DFT results

At the r2SCAN+rVV10 level, Sr3Al2O6 in R-3m shows a density-of-states mass of the electrons of 0.42 mₑ, a density-of-states mass of the holes of 4.18 mₑ, an electrons' least distance to the next band, among the states near their edge of 1.42 eV, an electron mass in the lightest direction of 0.42 mₑ, an electron mass in the heaviest direction of 0.46 mₑ and a distance from the electrons' edge to the other spin's of 0.00 eV.
According to r²SCAN, Fe2Ni3 in Cmmm has a magnetic moment of 1.59 μB/atom. Measurements on Fe0.4Ni0.6 (alloy, Fm-3m) find a saturation moment per atom of 1.5 μB (magnetisation).
At the r²SCAN level, K3Nb(O2)4 in I-42m shows a volume of 15.0 Å³/atom.
According to r2SCAN+rVV10, catangasite (Ca3Ga3TaSi2O14) has a formation energy of -2.96 eV/atom.
According to r2SCAN+rVV10, Sc3Ni2Ir in P4/mmm has a magnetic moment of 0.00 μB/atom.
At the r²SCAN level, NaAlSiO4 in P213 shows an electronic permittivity by r2SCAN of 2.22.
According to r2SCAN+rVV10, AgHg2 in I4/mmm (remark: with most of the surface rearranged) has a mean surface energy of the equilibrium shape of 0.649 J/m², a share of the equilibrium shape on its main form of face of 37 %, a flatness of the equilibrium shape of 1, an elongation of the equilibrium shape of 1.12, a sphericity of the equilibrium shape of 0.96 and a formation energy of a 5 nm particle of 0.152 eV per atom.
At the r²SCAN level, Sr2MnO4 in I4/mmm shows a bulk modulus of 139 GPa. In experiments on it, the bulk modulus is 129 GPa (layered perovskite, quoted from earlier high-pressure experiment).
According to GGA-PBEsol, AlB2-type ThNi2 has a density of 10.98 g/cm³, an energy above competing phases of 49 meV/atom and a states at Fermi level of 1.12 per eV per atom.
At the HSE level, HgBeSe2 in I-42d shows a formation energy of -0.60 eV/atom.
At the r²SCAN level, Na4GaTiGe2O8(PO4) in Cc shows a density of 3.74 g/cm³, an energy above competing phases of 50 meV/atom and a cohesive energy of 4.98 eV/atom.
According to r²SCAN, Mn2AlSi in I4/mmm has a largest atomic moment of 2.99 μB, a magnetisation of 0.00 T, a size of the spin polarisation at Fermi level of 0.00 % and a lead of parallel spins over the best other order of -52 meV per magnetic atom.
According to r2SCAN+rVV10, K2Li2SnTe4 in Ibam has a density of 4.02 g/cm³, an energy above competing phases of 11 meV/atom and a cohesive energy of 3.00 eV/atom.
According to r²SCAN, Y3InO6 in R-3 has a formation energy of -3.36 eV/atom.
At the r²SCAN level, paraelectric LiNbO3 shows a magnetic moment of 0.00 μB/atom.
At the r²SCAN level, a (112)-oriented surface of MgPdAl6 in P4/mmm shows a surface energy of 1.04 J/m2.
At the HSE level, ZnBe3Te4 in I-42m shows a calculated band gap of 2.76 eV.
At the r²SCAN level, K3W2N5 in I41 shows a volume of 19.6 Å³/atom.
At the r2SCANh level, MgBe8Cd7Si16As32 in I-4 shows a formation energy of -0.24 eV/atom.
According to r²SCAN, Zr8N5 in C2/m has a magnetic moment of 0.00 μB/atom.
At the r²SCAN level, CsNbF6 in R-3 shows a volume of 18.1 Å³/atom. Measurements on CsNbF6 (R-3) find a volume of 18.22 Å³/atom (diffraction).
At the the study of a defect in DD-RSH-CAM (with r2SCAN's lattice and size correction) level, a F interstitial defect in Sr2PtTiO6 in I4/m shows a defect's acceptor level by DD-RSH-CAM, above the valence-band top of 1.04 eV and a defect's deepest level by DD-RSH-CAM, from the nearer band edge of 1.04 eV.
At the r2SCAN+rVV10 level, BaY2ZnO5 in Pnma shows a magnetic moment of 0.00 μB/atom.
At the r2SCAN, without spin-orbit coupling, averaged at 300 K, over all directions level, tetragonal CdP2 shows a mean hole mass of 0.94 mₑ.